Computed values

At the DFT (PBEsol) level, a sheet of Ga2 Ge1 Te4 shows an a of 3.997 Å and an out-of-plane distance between the outermost atoms of 10.07 Å.
At the PET-MAD-S 1.6 (machine-learned potential) level, the (11-20) face of WC-type niobium nitride [No. 187] (8.8 Å film) shows a surface energy γ of 3.3 J/m^2.
According to DFT (PBEsol), substitutional tin on the arsenic site (site 2 of 2) in ordered InP<sub>0.25</sub>As<sub>0.75</sub> [No. 38] (8.33% Sn) has a computed HOMO-LUMO energy gap ΔE<sub>HL</sub> of 0.000 eV.
According to PBE+D3(BJ), a neutral sulfur self-interstitial in Mo3 Re1 S4 Te4 [No. 6] (24-atom cell, from the pure elements) has a defect formation energy of 2.2 eV.
According to HSE06@PBE, Cd substituting for Zn (site 2 of 4) in MgZn2O3 [Cm] (1 in 12) has a computed widest band gap in the vicinity of the Fermi level of 3.113 eV and a computed HOMO-LUMO energy gap ΔE<sub>HL</sub> of 3.113 eV. When MgZn2O3 (alloy, P63mc) is measured, the band gap is 3.99 eV (film, optical transmission).
According to HSE06@PBE, the (010) surface of GeSiO4 [Cmmm] (12.3 Å film) has an electron affinity χ of 5.1 eV.
According to DFT (r2SCAN), a (110) film of aluminum (about 10 Å thick, with Cu for the outermost Al) has a N(E) within ~0.2 eV of E<sub>F</sub> of 0.305 states/eV per atom.
According to DFT (PBE), the (11-20) face of α-magnesium bismuthide (7.1 Å film) has a surface energy γ of 0.5 J/m^2.
According to DFT (r2SCAN), aluminum nitride has a volume per atom of 10 Å³ per atom. When it is measured, the volume is 10.43 Å³/atom (diffraction).
At the PBE0@PBE level, a sheet of SnSSe [P-3m1] (2 layers) shows an electron affinity χ of 4.6 eV.
At the DFT (PBEsol) level, the (001) face of MnP-type vanadium arsenide (9.4 Å film) (remark: doubtful: it includes the strain energy of another functional's geometry) shows a surface energy γ of 2.0 J/m^2.
According to PET-OMAD-S (machine-learned potential), B2AsSb [R3m] has an enthalpy of formation of 0.2 eV/atom.